Calculated properties

HSE06 hybrid DFT predicts that ordered Sn0.5Ge0.5C7 (P-4m2) (-1% equibiaxial strain in (001)) has a calculated band gap of 2.6 eV.

DFT (PBEsol) gives orthorhombic ZnSiN2 (Pna21) (+1.5% uniaxial strain along [100], other dimensions held) a calculated band gap of 3.3 eV.

rSCAN predicts that 8H-SiC (P63mc) (+3% equibiaxial strain in (10-10)) has a calculated band gap of 1.8 eV. When unstrained SiC (8H, P63mc) is measured, the band gap is 2.86 eV (indirect, exciton gap).

DFT (PBE) gives MoZrN2 (P-6m2) (under biaxial strain of +1% in the (0001) plane, other dimensions fixed) a calculated band gap of 0.0 eV.

DFT (PBE) gives ZrHf2GeSe8 (R3m) a calculated band gap of 0.0 eV.

HSE06 hybrid DFT gives TiLi4O4 (Cmcm) a calculated band gap of 6.4 eV.

HSE06@PBE gives ordered Si0.5Ge0.5 (R-3m) (under uniaxial strain of +3% in the [11-20] direction, other dimensions fixed) a calculated band gap of 0.8 eV. Measurements on Si0.5Ge0.5 (alloy, amorphous) find an optical gap of 1.45 eV (film, hydrogenated a-Si,Ge:H, about 50 at.% Ge, glow discharge, Tauc plot).

GW (G₀W₀@PBE) gives ordered Mg0.5Zn0.5O (R3m) (+2% equibiaxial strain in (10-10)) a calculated band gap of 3.0 eV. Experiment gives Mg0.5Zn0.5O (alloy, P63mc) a band gap of 4.5 eV (film).